{"formula": "orthorhombic Sr₂Bi₃", "sg": "Immm, orthorhombic", "xc": "PET-OMat-S (machine-learned potential)", "remark": "without LO-TO splitting", "highest zone-center phonon frequency [cm-1]": 119}
{"formula": "LaFe2C2", "sg": "I4/mmm", "case": "+4.5% biaxial strain in the (001) plane", "xc": "MACE-MPA-0 (machine-learned potential)", "remark": "without LO-TO splitting", "highest zone-center phonon frequency [cm-1]": 558}
{"formula": "ReO3-type tungsten trioxide", "case": "+3.6% biaxial strain in the (111) plane", "xc": "r2SCAN meta-GGA", "remark": "without LO-TO splitting", "highest zone-center phonon frequency [cm-1]": 569}
{"formula": "alpha-vanadium pentoxide", "case": "-0.5% biaxial strain in the (001) plane", "measured": "unstrained V2O5 (layered V2O5 (PDF 41-1426), Pmmn): highest zone-centre phonon 996 cm⁻¹ (powder, operando Raman spectroscopy)", "xc": "GGA-PBEsol", "remark": "without LO-TO splitting", "highest zone-center phonon frequency [cm-1]": 1039}
{"formula": "tetragonal hafnium titanate", "sg": "I4₁md, tetragonal", "case": "+2.4% uniaxial strain along [001]", "xc": "GGA-PBEsol", "remark": "without LO-TO splitting", "highest zone-center phonon frequency [cm-1]": 795}
{"formula": "Hf2ZrSe2Te4", "sg": "P3m1", "case": "-0.8% uniaxial strain along [11-20]", "xc": "rVV10", "remark": "without LO-TO splitting", "highest zone-center phonon frequency [cm-1]": 224}
{"formula": "tetragonal CoNi₂Ga", "sg": "P4/mmm, tetragonal", "xc": "r2SCAN meta-GGA", "remark": "without LO-TO splitting", "highest zone-center phonon frequency [cm-1]": 281}
{"formula": "monoclinic Mg₂As₂S₄BrCl", "sg": "Cm, monoclinic", "case": "on the lattice of Mg2Sb2S4BrCl", "xc": "GGA-PBEsol", "remark": "without LO-TO splitting", "highest zone-center phonon frequency [cm-1]": 368}
{"formula": "rhombohedral LiIrSe₂", "sg": "R3̄m, rhombohedral", "case": "+3% biaxial strain in the (11-20) plane, other dimensions held", "xc": "GGA-PBEsol", "remark": "without LO-TO splitting", "highest zone-center phonon frequency [cm-1]": 208}
{"formula": "cubic ScCo₂Pb", "sg": "Fm3̄m, cubic", "xc": "HSE03", "remark": "doubtful; without LO-TO splitting", "highest zone-center phonon frequency [cm-1]": 237}
{"formula": "cubic MgTiZn₂", "sg": "Fm3̄m, cubic", "xc": "HSE12", "remark": "without LO-TO splitting", "highest zone-center phonon frequency [cm-1]": 272}
{"formula": "L12 Pd3Sn", "sg": "Pm-3m", "case": "+2.4% biaxial strain in the (001) plane", "xc": "r2SCAN meta-GGA", "remark": "without LO-TO splitting", "highest zone-center phonon frequency [cm-1]": 195}
{"formula": "rhombohedral In₄NP₂As", "sg": "R3m, rhombohedral", "case": "at 4 GPa", "xc": "GGA-PBEsol", "remark": "without LO-TO splitting", "highest zone-center phonon frequency [cm-1]": 510}
{"formula": "trigonal NiAuAgIn₂", "sg": "P3m1, trigonal", "xc": "MACE-MPA-0 (machine-learned potential)", "remark": "without LO-TO splitting", "highest zone-center phonon frequency [cm-1]": 180}
{"formula": "triclinic CsSiS₃", "sg": "P1̄, triclinic", "case": "on the lattice of CsSiSe3", "xc": "GGA-PBEsol", "remark": "without LO-TO splitting", "highest zone-center phonon frequency [cm-1]": 641}
{"formula": "rhombohedral GeBi₂Se₄", "sg": "R3̄m, rhombohedral", "case": "at 0.5 GPa", "xc": "DFT-LDA", "remark": "without LO-TO splitting", "highest zone-center phonon frequency [cm-1]": 188}